PBEsol predicts that Co replacing Ge in D019 Fe₃Ge (substitution level 1/6) has an a-axis length of 5.036 Å, a cell length c of 4.095 Å, a mean dopant-site bond length (CN = 12) of 2.502 Å and an atomic volume change ΔΩ/Ω_0 of -1.936 %.
r2SCAN predicts that AlB2-type TaB2 [P6/mmm] has an a-axis length of 3.091 Å, a cell length c of 3.316 Å, a crystal density of 12.26 g cm⁻³, a mean nearest-neighbour distance of 2.002 Å and an average bond length from Ta to its 12 closest atoms of 2.436 Å. In experiments on it, a = 3.088 Å (AlB2 type, X-ray diffraction) and the density is 12.54 g/cm³ (hexagonal, theoretical density).
r2SCAN gives MAX-phase Mo₂GaC an a-axis length of 3.059 Å, a cell length c of 13.07 Å, a crystal density of 8.580 g cm⁻³, a mean nearest-neighbour distance of 2.273 Å and a minimum interatomic distance of 2.114 Å. Experimentally, it has a = 3.01, c = 13.18 Å (powder) and a density of 8.79 g/cm³ (theoretical density from lattice parameters).
r2SCAN predicts that Ga replacing Cd (site 4 of 4) in Cd₄Hg₂Se₅Te [P3m1] (substitution level 1/16) has an a-axis length of 4.408 Å, a cell length c of 21.44 Å, a mean dopant-site bond length (CN = 4) of 2.497 Å and an atomic volume change ΔΩ/Ω_0 of -0.210 %.